DFT results

PBE predicts that LiMoP2O8 in P21/c (remark: doubtful: the gap is so narrow that the bands may be inverted) has an effective mass of electrons of 2.06 m_0.
HSE06@PBE predicts that InCsBrF2 in Imm2 has a computed band gap of 3.86 eV.
In the lab, SnV3 (P63/mmc) shows a volume of 15.99 Å³/atom (diffraction). LDA predicts that D019 SnV3 has an average volume per atom of 14.7 Å³/atom.
PBE gives CoMnLi2P2 in P-4m2 a mean density of states in a window of roughly ±0.2 eV centred on EF of 0.544 states/eV per atom, a Hill-averaged shear modulus GH of 49.26 GPa, an isotropic Young's modulus in the Voigt–Reuss–Hill (VRH) scheme of 122.0 GPa, an elastic stiffness coefficient c11 of 170.6 GPa, an elastic stiffness coefficient c12 of 45.66 GPa and an elastic stiffness coefficient c13 of 41.45 GPa.
PBEsol gives Cs2Au2Br3Cl3 in Fmm2 (-1.2% biaxial strain in the (100) plane) a computed band gap of 0.65 eV.
PBEsol gives Pb2Hf3Ca3C2 in P-4m2 an average volume per atom of 20.5 Å³/atom.
PET-OMAD-S (machine-learned potential) gives ordered Mg0.25Zn0.75S0.5Se0.5 in Cm an average volume per atom of 21.6 Å³/atom.
PBE gives hexagonal iron telluride a net magnetic moment μ of 0.91 μB per atom.